DFT results

LDA predicts that a nanosheet of ZrMoSe2Te2 (using the ZrVSe2Te2 cell parameters) has a density of states within about 0.2 eV of the Fermi level of 0.654 states/eV per atom.
PET-OMAD-S+D3(BJ) (machine-learned potential) predicts that hexagonal lithium nitride (Li3N) (space group P6/mmm) (under biaxial strain of +0.5% in the (0001) plane) has an energy relative to the unstrained cell of 0.230 meV/atom and a mean in-plane stress, positive in tension of 0.706 GPa.
rVV10 predicts that tetragonal Fe2CoMn (space group P4/mmm) has a density of states at the Fermi level of 1.240 states/eV per atom, a mean Fermi velocity of 2.136 10⁵ m/s, a spin polarisation near the Fermi level of -4.25 % and a largest spin moment on one atom of 2.230 μB.
MACE-MPA-0 (machine-learned potential) gives rhombohedral yttrium orthoaluminate (YAlO3) (space group R3) an energy of formation of -3.24 eV per atom. In experiments on YAlO3 (perovskite, Pnma), the formation enthalpy is -1813.4 kJ/mol (298 K).
PBE gives rhombohedral bismuth scandate (BiScO3) (space group R3c) a volume of 14.1 Å³ per atom. In experiments on BiScO3 (C2), the volume is 13.73 Å³/atom (diffraction).
GFN1-xTB (tight binding) gives wurtzite indium(III) arsenide (space group P6_3mc) (ε_biax = +2.4% in the (11-20) plane, all other strains zero) (remark: without LO-TO splitting) a top optical phonon of 214 cm⁻¹. In experiments on InAs (P63mc), the highest zone-centre phonon is 217.2 cm⁻¹ (nanostructure, 78 K, Raman scattering).
LDA gives tetragonal Pt3Fe3Co2 (space group P-4m2) (using the Mn3Fe3Co2 cell parameters) a density of states within about 0.2 eV of the Fermi level of 1.280 states/eV per atom, a spin polarisation near the Fermi level of -21.06 % and a largest spin moment on one atom of 2.138 μB.
PBE gives monoclinic zinc metavanadate (ZnV2O6) (space group C2) (under biaxial strain of +2.4% in the (001) plane) (remark: doubtful: this method may have relaxed the cell to another structure than the given one) a lattice constant a of 10.48 Å, a lattice constant b of 3.744 Å, a lattice constant c of 6.770 Å, a density of 3.291 g/cm³, a mean distance to the nearest neighbour of 1.758 Å and a shortest distance from Zn to its first shell of neighbours of 1.957 Å.
PBEsol gives rhombohedral ordered CdS0.5Se0.5 (space group R3m) an elastic constant C33 of 89.71 GPa and an elastic constant C44 of 13.94 GPa.
LDA gives BiFeO3 (space group R3c) (-1.5% biaxial strain in the (0001) plane) (remark: not the ground state) a net moment of 0.60 μB per atom. In the lab, BiFeO3 (perovskite) shows a saturation moment per atom of 0.01 μB (in a saturating field, 5 K, weak ferromagnetism of canted antiferromagnet, epitaxial film, SQUID magnetometry).
PBE+U predicts that monoclinic BaGdBr5 (space group C2/c) has an energy of formation of -2.38 eV per atom.
PBE+D3(BJ) gives hexagonal AlBP2 (space group P-6m2) an energy of formation of 0.08 eV per atom.
PET-OMat-S (machine-learned potential) gives PbSnSSe (space group P4/mmm) a volume of 27.6 Å³ per atom.
PBE+D3(BJ) predicts that monoclinic ordered SnS0.6Se1.4 (space group Cm) (+2.25% shear, axes [010] and [100]) has a mean distance to the nearest neighbour of 2.653 Å, a shortest distance from Se to its first shell of neighbours of 2.694 Å and a longest distance from Se to its first shell of neighbours of 2.748 Å.
PBE+D3(BJ) gives monoclinic HfSnP2I2 (space group Pm) (under biaxial strain of -1% in the (100) plane) a longest distance from P to its first shell of neighbours of 2.624 Å and a strain normal to the (100) plane of 0.810 %.
LDA gives orthorhombic Ni2OSBr2 (space group Pmm2) (3 GPa) a net moment of 0.07 μB per atom.